GaAuCu2Se4 in No. 121, (100) in-plane biaxial strain of +2%, no out-of-plane cell relaxation by r2SCAN → average nearest-neighbor distance 2.443 Å, minimum distance from Au to its nearest neighbors 2.582 Å, d_max from Au to its first coordination shell 2.582 Å
CaBAsO5 in No. 152, in the CaBPO5 lattice by HSE06 → calculated band gap 5.35 eV
SrCa3Au4 in P3m1 by r2SCAN → B0 32 GPa
Hf3Sn3C4Ge2 in No. 25 by BEEF-vdW → ΔHf 0.21 eV/atom
VAg3O4 in No. 215, in the Ag3PO4 lattice by r2SCAN → average nearest-neighbor distance 1.920 Å, avg. NN distance at the V site (4 neighbors) 1.717 Å
B20 MnGe, -1% equibiaxial strain in (111) by HSE06 → density of states N(E) averaged over approximately EF ± 0.2 eV 0.364 states/eV per atom, spin polarization near the Fermi level -15.29 %, maximum local spin moment 3.050 μB [lab value: MnGe (P213): ordered moment 1.81 μB (for Mn, in a model of a helix of constant moment, at 1.8 K, by neutron diffraction, on a powder)]
GaNiLaSi in No. 63 by MACE-MPA-0 (machine-learned potential) → B0 78 GPa
Ta3Pb4NaO12 in No. 229 by MACE-MPA-0 (machine-learned potential) → B0 135 GPa